{"compound": "Tb3OsB7", "space_group": "Cmcm", "method": "r2SCAN meta-GGA", "remark": "4f moments left out", "magnetic moment [μB/atom]": 0.00}
{"compound": "Pt₂GeO₆", "space_group": "Pnnm, orthorhombic", "method": "r2SCAN meta-GGA", "magnetic moment [μB/atom]": 0.00}
{"compound": "CaNi4B", "space_group": "P6/mmm", "method": "r2SCAN meta-GGA", "magnetic moment [μB/atom]": 0.00}
{"compound": "ScZr₃N", "space_group": "Pm3̄m, cubic", "method": "r2SCAN meta-GGA", "magnetic moment [μB/atom]": 0.00}
{"compound": "CuHg2AlS4", "space_group": "I-4", "method": "B3LYP", "magnetic moment [μB/atom]": 0.00}
{"compound": "Hg(OH)F", "space_group": "P2₁2₁2₁, orthorhombic", "method": "r²SCAN+rVV10", "magnetic moment [μB/atom]": 0.00}
{"compound": "Mg4GeSi", "space_group": "R-3m", "method": "HSE06 hybrid DFT", "magnetic moment [μB/atom]": 0.00}
{"compound": "olivine-type LiScSiO₄", "method": "r²SCAN+rVV10", "magnetic moment [μB/atom]": 0.00}
{"compound": "cubic Laves phase HfFe₂", "lab value": "saturation moment per atom = 1.12 μB (4.2 K, saturation magnetization)", "method": "r2SCAN meta-GGA", "magnetic moment [μB/atom]": 1.23}
{"compound": "Y₆CoBi₂", "space_group": "P6̄2m, hexagonal", "method": "r2SCAN meta-GGA", "magnetic moment [μB/atom]": 0.39}
{"compound": "inverse spinel Mg₂SnO₄", "space_group": "Imma, orthorhombic", "method": "HSE06 hybrid DFT", "magnetic moment [μB/atom]": 0.00}
{"compound": "marcasite-type RuAs₂", "method": "r2SCAN meta-GGA", "magnetic moment [μB/atom]": 0.00}